Calculated properties

Cd₂MgS₂Te (No. 156), at p = 1.5 GPa / GGA-PBEsol / volume per atom: 26 Å3/atom
TlYSe₂ (No. 166) / GGA-PBEsol / volume per atom: 28 Å3/atom
CdAs₂ (No. 98), under uniaxial strain of -0.75% in the [110] direction / PET-OMat-S (machine-learned potential) / volume per atom: 27 Å3/atom
Zr₄C₃N (No. 65) / MACE-MPA-0 (machine-learned potential) / volume per atom: 13 Å3/atom
SrBa₂O₃ (No. 164) / r²SCAN / volume per atom: 20 Å3/atom
ordered Ta₂Si₀.₂₅Ge₀.₇₅ (No. 89) / TM / volume per atom: 16 Å3/atom
TaVGe (P-62m) / GGA-PBEsol / volume per atom: 15 Å3/atom
ZnHg₂MgTeS₃ (No. 8) / r²SCAN / volume per atom: 26 Å3/atom
HgTe (No. 136) / optPBE-vdW / volume per atom: 40 Å3/atom; vs experimental value: HgTe (F-43m): volume 33.85 Å³/atom (diffraction)
InNaGeO₄ (No. 82) / GGA-PBEsol / volume per atom: 16 Å3/atom
ordered Mg₀.₅Cd₀.₅Te (No. 6) / PET-MAD-S 1.6 (machine-learned potential) / volume per atom: 35 Å3/atom
GaInAsP (No. 115), under uniaxial strain of +0.75% in the [001] direction / HISS / volume per atom: 24 Å3/atom
Ca₂Sr₂Rb₃CsAs₄ (No. 42), at p = 0.5 GPa / GGA-PBEsol / volume per atom: 36 Å3/atom
PdNb₂ (No. 140), -0.8% (001) biaxial strain / GGA-PBEsol / volume per atom: 17 Å3/atom
GaTa₂C MAX phase (No. 194) / r²SCAN+rVV10 / volume per atom: 14 Å3/atom
Ru₂AlSc (No. 225) / AM05 / volume per atom: 15 Å3/atom